Calculated properties

Ir3 Li3 Si2 Sn1 Ti3 (Imm2), +2.25% biaxial strain in the (100) plane
functional: DSH
computed min. direct gap: 1.733 eV

KHF2 (R-3m)
functional: HSE06
computed min. direct gap: 8.668 eV

As1 In5 N1 P3 (Imm2), -1% uniaxial strain along [100]
functional: HSE06
computed min. direct gap: 0.484 eV

NaLuAs2O7 (C2)
functional: DD-RSH-CAM
computed min. direct gap: 8.240 eV

Ca1 In2 O1 S3 (Cm)
functional: HSE06
computed min. direct gap: 2.559 eV
polycrystalline shear modulus in the Voigt-Reuss-Hill approximation: 31.23 GPa
Hill-averaged Young's modulus: 79.80 GPa
Poisson's ratio ν_H in the Hill approximation: 0.278
longitudinal sound speed in the polycrystalline material: 4.875 km s⁻¹
transverse wave speed c_T in a polycrystalline solid: 2.704 km s⁻¹

B2Cl3I3 (Pm), at 1.5 GPa
functional: HSE06+D3
computed min. direct gap: 4.011 eV

Ga2 Se4 Zn1 (P-42m)
functional: r2SCAN50
computed min. direct gap: 4.737 eV
experiment: Ga2 Se4 Zn1 (defective stannite, I-42m): band gap 2.32 eV (single crystal, 298 K, optical absorption)

ordered Cd0.25Hg0.25Zn0.5Se (R3m)
functional: HSE06
computed min. direct gap: 1.004 eV
directional harmonic mean hole mass ⟨1/m_h*⟩⁻¹: 0.259 mₑ

Os1 P4 Si4 (P1)
functional: HSE06
computed min. direct gap: 2.619 eV

Al5 C3 N1 (P63mc), +3% biaxial strain in the (10-10) plane, other dimensions held
functional: GW (G₀W₀@PBEsol)
computed min. direct gap: 2.436 eV

Ge1 La1 N1 O2 (Imma)
functional: HSE06
computed min. direct gap: 2.172 eV

B1 Br1 Cd2 Cl1 Cs1 O3 (R3)
functional: HSE06
computed min. direct gap: 4.729 eV

ordered GaAs0.5Sb0.5 (P-4m2), +2.25% biaxial strain in the (001) plane
functional: B1WC
computed min. direct gap: 0.473 eV
experiment: unstrained GaAs0.5Sb0.5 (alloy, F-43m): band gap 0.81 eV

ordered YOCl0.5I0.5 (P4mm)
functional: HSE06
computed min. direct gap: 4.823 eV

KBeP (P-6m2)
functional: QSGW
computed min. direct gap: 2.579 eV

Zn2SSe (P-4m2), at 1.5 GPa
functional: r²SCAN
computed min. direct gap: 2.265 eV

Bi1 Nb1 O4 (I41/a)
functional: HSE06
computed min. direct gap: 4.357 eV
experiment: Bi1 Nb1 O4 (P-1): optical gap 3.36 eV (at an unstated temperature, by diffuse reflectance, on a polycrystal)

pyrite-type MgO2, +3% uniaxial strain along [001], other dimensions held
functional: HSE06
computed min. direct gap: 6.497 eV
total energy per atom referenced to zero strain: 6.422 meV/atom
uniaxial stress (tension positive): 6.978 GPa
experiment: MgO2 (Pa-3): optical gap 4.41 eV (nanostructure, UV-Vis absorption)

Ca1 O6 V2 (C2/m), +1% uniaxial strain along [001], other dimensions held
functional: HSE06
computed min. direct gap: 4.522 eV

Mg2Pb3S3Se2 (R-3m)
functional: r²SCAN
computed min. direct gap: 1.282 eV

Be1 Cd1 Se2 (Pmn21)
functional: HISS+SOC
computed min. direct gap: 2.824 eV

InGa4As5 (R3m)
functional: HSE06
computed min. direct gap: 0.830 eV
experiment: Ga0.8In0.2As (alloy, F-43m): band gap 1.13 eV (film, 300 K, direct, epitaxial single crystal on (100) GaAs, n = 1e17 to 1e18 cm-3, electroreflectance)

Ga1 In2 Lu2 N5 (R-3m)
functional: HSE06
computed min. direct gap: 2.403 eV

α-cristobalite GeO2, -1.5% biaxial strain in the (100) plane
functional: revM06
computed min. direct gap: 7.640 eV
experiment: unstrained GeO2 (rutile, P42/mnm): band gap 4.6 eV

Ga1 O4 Ta1 (Cmmm), +2% uniaxial strain along [010]
functional: DD-RSH-CAM
computed min. direct gap: 4.638 eV

AgAlSe2 (P42/m)
functional: vdW-DF3-opt1
computed min. direct gap: 2.781 eV
experiment: AgAlSe2 (chalcopyrite, I-42d): band gap 2.55 eV

ordered Mg0.4Zn0.6O (I-4m2), -1% biaxial strain in the (001) plane
functional: OFR2
computed min. direct gap: 1.367 eV
experiment: Mg0.4Zn0.6O (alloy, wurtzite, P63mc): optical gap 4.35 eV (film, 298 K, approximate, excitonic absorption edge, barrier layers, optical transmittance)

As1 O6 Sb1 Sc2 (R3m), +0.8% biaxial strain in the (10-10) plane
functional: r²SCAN
computed min. direct gap: 4.416 eV

Sr2Sb2O7 weberite, -2.4% biaxial strain in the (001) plane
functional: optB86b-vdW
computed min. direct gap: 2.333 eV

HgZnSe2 (P3m1)
functional: HSE06
computed min. direct gap: 0.613 eV

ordered Sn0.125Si0.875 (Amm2), +0.75% uniaxial strain along [001]
functional: B3PW91
computed min. direct gap: 1.447 eV

Ba2 La1 O6 Ta1 (R-3), +1.6% uniaxial strain along [1-100]
functional: HSE06
remark: doubtful: the cells may differ in a second way, such as a distortion that only some of them made, so their differences needn't come from the stated change
computed min. direct gap: 5.220 eV
uniaxial stress (tension positive): 1.847 GPa